At the PET-OMat-S (machine-learned potential) level, Ru₂PAs [Pmc2₁] shows a volume of 14.7 Å³ per atom.

According to PET-OMat-S (machine-learned potential), Sn₂CGe [P6₃mc] has a volume of 22.8 Å³ per atom.

According to PET-OMat-S (machine-learned potential), Sr₂ZrSnO₆ [P4/mbm] has a volume of 14.0 Å³ per atom.

At the DFT (PBE) level, TaNb3 [Fm-3m] shows a volume of 18.2 Å³ per atom.

According to DFT (PBE), Mg3Cd3TeS5 [P31m] has a volume of 26.0 Å³ per atom.

According to MACE-MPA-0 (machine-learned potential), Sc₃In₂N₅ [C2/m] has a volume of 12.0 Å³ per atom.

At the PET-OMat-S (machine-learned potential) level, VNbO4 [Imm2] shows a volume of 19.0 Å³ per atom.

Experimentally, InN (P63mc) has a volume of 15.39 Å³/atom (diffraction). According to PET-OMat-S (machine-learned potential), cubic indium nitride has a volume of 16.1 Å³ per atom.

At the MACE-MPA-0+D3(BJ) (machine-learned potential) level, alpha-ScHO2 [Pnma] shows a volume of 9.8 Å³ per atom.

According to DFT-LDA, CdMgAlGa₃O₈ [R3m] has a volume of 10.5 Å³ per atom.

In the lab, AlAs (F-43m) shows a volume of 22.67 Å³/atom (diffraction). According to DFT (PBEsol), cubic aluminum arsenide has a volume of 23.0 Å³ per atom.

When ZnTe (F-43m) is measured, the volume is 28.22 Å³/atom (diffraction). According to bond-order (force field), ZnTe [F-43m] has a volume of 27.4 Å³ per atom.